Calculated properties

[v2-sregTM] monoclinic AgBSe₂ in Cc, No. 9, at 4 gigapascals: computed minimum direct band gap = 1.341 eV
[WC] spinel Ge₃N₄, -1.5% [111] uniaxial strain: computed minimum direct band gap = 2.034 eV
[GW (G0W0@r²SCAN)] 1:2 ordered perovskite Ba₃CaTa₂O₉: computed minimum direct band gap = 5.279 eV
[WC] tetragonal Rb₄SSe in P4/mmm, No. 123, (001) biaxial strain, ε∥ = +1%, ε⊥ = 0: computed minimum direct band gap = 1.930 eV
[HSE06] rhombohedral GaAlB₃N₅ in R3m, No. 160, at 20 gigapascals: computed minimum direct band gap = 4.863 eV
[PBEsol] cubic LiZrRuBi in F4̄3m, No. 216, in the LiZrRuSb lattice: computed minimum direct band gap = 1.582 eV
[GLLB-SC] tetragonal MgTa₂O₆ in P4₂/mnm, No. 136, +1.6% [110] uniaxial strain: computed minimum direct band gap = 5.292 eV [lab value: unstrained MgTa2O6 (P42/mnm): band gap = 4.28 eV (absorption edge in optical transmission)]
[r²SCAN] rhombohedral BaSrBiBr in R3̄m, No. 166: computed minimum direct band gap = 2.158 eV
[HSE06] CdS in P63mc, at 10 GPa: computed minimum direct band gap = 2.413 eV [lab value: CdS (zincblende, F-43m) at ambient pressure: band gap = 2.4 eV (300 K, direct)]
[HISS] CGe in C2/m: computed minimum direct band gap = 2.384 eV
[LDA] monoclinic Mo₃S₂SeTe₃ in Cm, No. 8, at 2 gigapascals: computed minimum direct band gap = 0.949 eV
[PBEsol] triclinic KCaI₂Br in P1, No. 1, (001) biaxial strain, ε∥ = +3%, ε⊥ = 0: computed minimum direct band gap = 3.945 eV
[r²SCAN+D3(BJ)-ATM] Zn2ScGa3O8 in R-3m: computed minimum direct band gap = 3.375 eV
[r²SCAN] orthorhombic MgZn₅Te₆ in Pmm2, No. 25: computed minimum direct band gap = 1.899 eV
[PBEsol] monoclinic BeMg₃SeTeS₂ in Cm, No. 8, +0.8% [010] uniaxial strain: computed minimum direct band gap = 2.511 eV
[B3PW91] Be3Zn3Se5Te in P3m1: computed minimum direct band gap = 2.187 eV
[HSE06+D3(BJ)] rhombohedral InSe, at 1.5 gigapascals: computed minimum direct band gap = 1.220 eV [lab value: InSe (rhombohedral, R3m) at ambient pressure: smallest direct gap = 1.35 eV]
[HSE06] orthorhombic Li₄BrCl₃ in Amm2, No. 38: computed minimum direct band gap = 6.508 eV
[rev-vdW-DF2] trigonal HfSnSSe₃ in P3m1, No. 156, at 2 gigapascals: computed minimum direct band gap = 1.188 eV
[DD-RSH-CAM] trigonal RbAgTiF₆ in P312, No. 149, in the KAgTiF₆ lattice: computed minimum direct band gap = 8.787 eV
[HSE06] B2PAs in Pmc21: computed minimum direct band gap = 1.754 eV
[r²SCAN+rVV10] trigonal Lu₂O₂Se in P3̄m1, No. 164: computed minimum direct band gap = 2.554 eV
[HSE06] CdSe in R3m: computed minimum direct band gap = 1.500 eV [lab value: CdSe (P63mc): band gap = 1.7 eV (bulk)]
[DD-r²SCANH] monoclinic YClBr₂ in C2/m, No. 12, (001) biaxial strain, ε∥ = +2.25%, ε⊥ = 0: computed minimum direct band gap = 7.238 eV